Ge2 Zn1 (space group Cmcm) by r²SCAN => net spin moment 0.0 μB per atom
Y9Pt6Ga27H (space group Imm2), no spin by r²SCAN => calculated density 8.29 g/cm^3, atomisation energy per atom 4.22 eV per atom, Fermi-level density of states 0.202 per eV per atom
In1 Pb1 Pd1 Pt1 (space group Cmcm), (131) face by PBEsol => workfunction 4.4 eV
RaZnAlSbTe2 (space group P2221) by G₀W₀@r²SCAN => bandgap calculated with G0W0 1.72 eV
Cd1 Cu2 S2 Sn1 Te2 (space group Fmm2) by r²SCAN+rVV10 => mean atomic volume 25 Å³/atom
Ba2 N8 Si5 (space group Pmn21) by HSE06 => calculated electronic band gap 4.1 eV [measured: band gap = 4.43 eV (orthorhombic, powder, diffuse reflection spectroscopy)]
Bi1 Na1 Ta4 (space group P4/nmm) by r²SCAN => shear modulus 28 GPa, E 72 GPa
Cu1 Ge1 Ni6 (space group Fm-3m) by r²SCAN => bulk elastic modulus 208 GPa
Cs2 Mo6 Se3 Te3 (space group P-6) by r²SCAN+rVV10 => shear modulus 17 GPa, E 43 GPa
Ag2 Hg1 S3 Se1 Si1 (space group Cm) by G0W0 with spin-orbit coupling => calculated electronic band gap 1.4 eV
Bi2 O13 Ti5 (space group P-1), (10-2) face by r²SCAN+rVV10 => surface formation energy 1.2 J/m^2
K9Sc6Sb7Se24 (space group C2/m) by r²SCAN+rVV10 => net spin moment 0.0 μB per atom